First-principles data

compound; symmetry; case; theory; remark; result; experiment
SnMoS4; -; two-dimensional (2D) nanosheet; r2SCAN meta-GGA; -; density of states within about 0.2 eV of the Fermi energy 0.357 states/eV per atom; -
LaScO3; P3m1, trigonal; -; SevenNet-0 (machine-learned potential); -; atomic volume 14.3 Å^3/atom; LaScO3 (Pnma): volume = 13.31 Å³/atom (diffraction)
orthorhombic ZnSiN2; -; -0.5% equibiaxial strain in (001); DFT (PBEsol); -; calculated minimum direct band gap 3.607 eV; -
fcc Ag; -; -; DFT (PBE); -; atomic volume 18.0 Å^3/atom; volume = 17.06 Å³/atom (diffraction)
Ti7CN6; R-3m, rhombohedral; uniaxial strain ε = -2.4% along [1-100]; r2SCAN meta-GGA; -; atomic volume 9.4 Å^3/atom; -
GeSi2C3; P3m1, trigonal; -; rev-vdW-DF2; -; formation energy 0.82 eV/atom; -
La2AuZn; P4/mmm; +1.6% biaxial strain in the (001) plane; DFT (PBE); doubtful; E_strain 3.289 meV per atom; -
MgCoGeO4; Imma; -; DFT (PBEsol); -; largest O–ligand distance in the first coordination shell 2.081 Å; -
ordered In0.5Ga0.5P0.5Sb0.5; P3m1, trigonal; -0.8% equibiaxial strain in (0001); PET-OMAD-S (machine-learned potential); -; "E_strain 0.902 meV per atom; half-trace of the in-plane stress tensor (compression negative) -0.702 GPa"; -
hexagonal NbSi2; -; -2.4% equibiaxial strain in (0001); r2SCAN meta-GGA; -; calculated energy band gap 0.00 eV; unstrained NbSi2 (P6222): band gap = 0 eV (a metal, no gap)
YAl2B3N6; P-6m2, hexagonal; -; r2SCAN meta-GGA; -; calculated energy band gap 0.00 eV; -
Cs2CuF4; I4/mmm, tetragonal; -; SevenNet-l3i5 (machine-learned potential); -; atomic volume 19.8 Å^3/atom; -
TiGeO4; P-42_1m, tetragonal; -; AM05; -; harmonic mean of the directional hole effective masses 1.617 m_e; -
MoSi2-type Ti2Pd; -; -; MACE-MPA-0 (machine-learned potential); -; atomic volume 16.0 Å^3/atom; volume = 16.00 Å³/atom (diffraction)
VSi4C5; R3m, rhombohedral; -; PET-OMat-S (machine-learned potential); -; wavenumber of the lowest-lying optical phonon at the Brillouin zone centre (negative if imaginary) 111.1 cm⁻¹; -
BaGd; Pm-3m, cubic; -2% equibiaxial strain in (001); DFT-LDA; doubtful; "density of states within about 0.2 eV of the Fermi energy 3.466 states/eV per atom; spin polarisation near the Fermi level -49.95 %"; -
WCSe; -; two-dimensional (2D) nanosheet; DFT (PBEsol); -; density of states within about 0.2 eV of the Fermi energy 0.305 states/eV per atom; -
MgPbSe2; R3m; -; r2SCAN meta-GGA; -; calculated energy band gap 1.34 eV; -
ReMoS2Se2; -; two-dimensional (2D) nanosheet, biaxially strained in plane by +0.5%; DFT-LDA; -; density of states within about 0.2 eV of the Fermi energy 0.533 states/eV per atom; -
NaSbN2; R-3m, rhombohedral; -; DFT (PBEsol); -; total (electronic + ionic) dielectric constant 14.6; -
ordered Al0.5Ga1.5O3; Cm, monoclinic; -0.75% equibiaxial strain in (001); DFT (PBEsol); -; atomic volume 10.1 Å^3/atom; -
NiSi2; Fm-3m; -1.2% biaxial strain in the (001) plane; MACE-MPA-0 (machine-learned potential); -; wavenumber of the lowest-lying optical phonon at the Brillouin zone centre (negative if imaginary) 259.5 cm⁻¹; -
ordered Sn0.5Si1.5GeC; Cm, monoclinic; +1% equibiaxial strain in (001); r2SCAN meta-GGA; -; atomic volume 16.7 Å^3/atom; -
Re4SeTe7; P3m1; on the lattice of W4SeTe7; DFT (PBEsol); doubtful; "density of states within about 0.4 eV of the Fermi energy 0.927 states/eV per atom; spin polarisation near the Fermi level 2.40 %"; -
Na4RuIrO6; C2; +1.5% uniaxial strain along [100], other dimensions held; HSE06@PBE; -; largest local magnetic moment (spin contribution) 1.524 Bohr magnetons; -
Cs3MnNi2F9; P6_3/mmc, hexagonal; -; r2SCAN meta-GGA; -; magnetic moment per atom 0.00 μB per atom; -
hcp Hf; P63/mmc; -; DFT (PBEsol); -; density of states within about 0.2 eV of the Fermi energy 0.794 states/eV per atom; -
PtGe2; Cmce; on the lattice of NiGe2; r2SCAN meta-GGA; -; "mean nearest-neighbor separation 2.424 Å; average Pt-site bond length (9 nearest neighbors) 2.523 Å"; -
AlB5N6; P-62m, hexagonal; -; PBE+D3(BJ); -; "unit-cell parameter a 4.527 Å; lattice parameter c 6.423 Å; density 2.404 g/cm3; mean nearest-neighbor separation 1.487 Å"; -
ordered InCl0.5Br0.5; -; two-dimensional (2D) nanosheet, biaxially strained in plane by +1%; DFT (PBE); doubtful; electron affinity 2.67 eV; -
AgAuSn; I4/mmm, tetragonal; uniaxial strain ε = +1.5% along [110]; r2SCAN meta-GGA; -; density of states within about 0.2 eV of the Fermi energy 0.328 states/eV per atom; -
Zn3In2S6; P3m1, trigonal; uniaxial strain ε = +0.75% along [1-100]; r2SCAN+D3(BJ); -; "E_strain 0.293 meV per atom; uniaxial stress (tension positive) 0.627 GPa"; -